vdW-DF-cx run on ordered W0.5Mo0.5CoAl2 (Pmm2), ε_biax = -1% in the (001) plane (remark: not the ground state) finished: density of states within about 0.2 eV of the Fermi level = 0.799 states/eV per atom, spin polarisation near the Fermi level = 4.00 %, largest spin moment on one atom = 0.394 μB
DFT-LDA run on ordered Ge0.2Si0.8C (I-4m2) finished: hole mass (harmonic mean over directions) = 0.486 m_e
DFT (PBE) run on AsAl2BN4 (Pm), +1.5% (001) biaxial strain, out-of-plane dimension fixed finished: mean electron mass = 0.93 electron masses
PBE+D3(BJ) run on H4ScNF4 (I4/mcm), at p = 4 GPa finished: volume = 9.4 Å³ per atom [measured: H4ScNF4 (Pnma) at ambient pressure: volume = 10.73 Å³/atom (93 K, diffraction)]
r2SCAN+D3(BJ)-ATM run on Ti8C5 (R-3m), ε_biax = -1% in the (11-20) plane finished: density of states within about 0.4 eV of the Fermi level = 0.462 states/eV per atom, energy relative to the unstrained cell = 3.092 meV/atom, mean in-plane stress, positive in tension = -4.152 GPa
DFT-LDA run on SnSi3CGe3 (Cm), ε_biax = +1.5% in the (010) plane finished: computed band gap = 0.00 eV
SevenNet-0 (machine-learned potential) run on FeGa2Te4 (P-42m), +3% (001) biaxial strain, out-of-plane dimension fixed (remark: not the ground state) finished: energy relative to the unstrained cell = 10.35 meV/atom, mean in-plane stress, positive in tension = 1.639 GPa
DFT-LDA run on CrMoCSi (R3m) (remark: doubtful: it includes the strain energy of another functional's geometry) finished: energy of formation = -0.17 eV per atom
DFT (PBE) run on W3Co20B6 (Fm-3m) finished: energy of formation = -0.23 eV per atom
WC run on ZrTiVN3 (P3m1), ε_biax = -2% in the (11-20) plane finished: density of states within about 0.2 eV of the Fermi level = 0.486 states/eV per atom
DFT-LDA run on C (Fd-3m), ε_biax = +1.5% in the (001) plane finished: energy relative to the unstrained cell = 9.139 meV/atom, mean in-plane stress, positive in tension = 17.24 GPa
DFT (PBEsol) run on high quartz (SiO2), ε_biax = +0.75% in the (10-10) plane finished: mean electron mass = 0.52 electron masses [measured: SiO2 (amorphous): electron mass = 0.5 m_e (film, tunnelling effective mass, thermally grown thin oxide, Fowler-Nordheim tunnelling)]
SCAN run on Ti2NbVS8 (Pmmm), +3% shear strain between [010] and [100] finished: net moment = 0.13 μB per atom
DFT (PBEsol) run on ordered LiTa0.5Nb0.5O3 (R3), at p = 6 GPa (remark: doubtful) finished: mean electron mass = 1.40 electron masses
WC run on CuS (P42/mmc), -0.8% strain applied along the [100] axis finished: density of states within about 0.2 eV of the Fermi level = 0.377 states/eV per atom, mean Fermi velocity = 6.426 10⁵ m/s
r2SCAN meta-GGA run on Cd2SnMgO4 (P4mm), at p = 5 GPa finished: volume = 13.3 Å³ per atom
DFT (PBEsol) run on alpha-VSO5 (P4/n), spins ferromagnetic finished: lattice constant a = 6.260 Å, lattice constant c = 4.082 Å, density = 3.384 g/cm³, mean distance to the nearest neighbour = 1.517 Å [measured: VSO5 (α, P4/n): density = 3.36 g/cm³ (powder, X-ray density); VSO5 (P4/n): a = 6.261, c = 4.101 Å (diffraction)]
PBE+D3(BJ) run on demicheleite-(Br) (BiSBr) finished: mean electron mass = 0.38 electron masses
PET-OMAD-S (machine-learned potential) run on KAg3Se2 (C2/m), ε_biax = +3% in the (010) plane finished: energy relative to the unstrained cell = 6.695 meV/atom, mean in-plane stress, positive in tension = 1.469 GPa
DFT (PBEsol) run on Ge2SnSiO8 (Immm), -2.4% biaxial strain in the (010) plane, other dimensions held finished: mean distance to the nearest neighbour = 1.822 Å, shortest distance from Sn to its first shell of neighbours = 1.951 Å, longest distance from Sn to its first shell of neighbours = 2.003 Å
DFT (PBE) run on ordered Ga0.5Al1.5O3 (R3), [11-20], [0001] shear strain component = +5.4% finished: computed smallest direct gap = 4.826 eV [measured: Ga0.5Al1.5O3 (alloy, R-3c): band gap = 7.88 eV (film, XPS energy-loss onset)]
DFT (PBEsol) run on L10 NiFe (P4/mmm), ε_biax = +3% in the (100) plane finished: net moment = 1.60 μB per atom [measured: unstrained Fe0.5Ni0.5 (alloy, Fm-3m): saturation moment per atom = 1.56 μB (single crystal, 300 K, disordered, volume magnetization)]
PBE+D3(BJ) run on CuSn2ZnO4 (P4/nmm), lattice fixed to that of CdSn2ZnO4 finished: computed band gap = 0.00 eV
DFT (PBEsol) run on AlF3 (Pm-3m), +1.5% (111) biaxial strain, out-of-plane dimension fixed (remark: without LO-TO splitting) finished: top optical phonon = 616 cm⁻¹
PBE+D3(BJ) run on O1-NiO2 (P-3m1), ε_biax = +1.5% in the (0001) plane (remark: doubtful) finished: static permittivity = 16.9
PBE+U run on MgGeSi2O6 (R3) (remark: doubtful) finished: mean electron mass = 1.15 electron masses
r2SCAN meta-GGA run on tetragonal rutile VO2, at p = 10 GPa finished: density of states within about 0.2 eV of the Fermi level = 0.815 states/eV per atom
PBE+D3(BJ) run on ordered W0.75Mo0.25Te2 (Pm), at p = 1.5 GPa finished: lattice constant a = 6.261 Å, lattice constant b = 3.472 Å, lattice constant c = 13.19 Å, density = 9.660 g/cm³, mean distance to the nearest neighbour = 2.733 Å, shortest distance from Te to its first shell of neighbours = 2.696 Å
DFT (PBEsol) run on HfTiN (Pmn21) finished: volume = 13.6 Å³ per atom
r2SCAN meta-GGA run on In2AlNAs2 (Imm2), [001], [010] shear strain component = +2.4% finished: density of states within about 0.2 eV of the Fermi level = 0.047 states/eV per atom, energy relative to the unstrained cell = 1.670 meV/atom, shear stress = 1.044 GPa
PET-MAD-S 1.6 (machine-learned potential) run on wurtzite ZnSe, +2% (0001) biaxial strain, out-of-plane dimension fixed finished: energy relative to the unstrained cell = 7.840 meV/atom, mean in-plane stress, positive in tension = 2.644 GPa
PBE+D3(BJ) run on Cs2CdPbBr6 (Fm-3m), ε_biax = -2% in the (001) plane finished: volume = 36.7 Å³ per atom